Calculated properties

compound; symmetry; functional; volume per atom [Å^3/atom]; measured
β-HgS; -; PBEsol+D3; 24.7; volume 25.05 Å³/atom (diffraction)
SrPbTiSnO6; F-43m; revPBE; 13.5; -
zinc blende MgSe; F-43m; SevenNet-0+D3(BJ) (machine-learned potential); 25.9; -
Fe3CoNi2Sn6; Cmmm; MACE-MPA-0 (machine-learned potential); 17.6; -
β-Ga2O3; C2/m; r²SCAN; 10.6; volume 10.44 Å³/atom (273 K, diffraction)
Ni2CuSn; Ama2; GGA-PBE; 13.6; Ni2CuSn (Fm-3m): volume 13.05 Å³/atom (diffraction)
AlBP2; P-4m2; PBE+D3(BJ); 15.8; -
LaScTa2O8; I-4; GGA-PBEsol; 12.2; -
Ge3Si3N8; Pm; GGA-PBEsol; 11.4; -
BeVMn; Ama2; MACE-MPA-0 (machine-learned potential); 10.7; -
MgCuO2; Pmn2_1; SevenNet-0 (machine-learned potential); 12.0; -
Pb3ZrTi2O9; Pm; GGA-PBEsol; 13.2; -
CaGa2C2; P2/m; GGA-PBE; 15.3; -
Ti4CN; Cmmm; GGA-PBE; 12.8; -
InGaAlSb3; Imm2; GGA-PBEsol; 30.8; -
B19 TiAu; Pmma; SevenNet-l3i5 (machine-learned potential); 17.1; TiAu (Pm-3m): volume 17.23 Å³/atom (diffraction)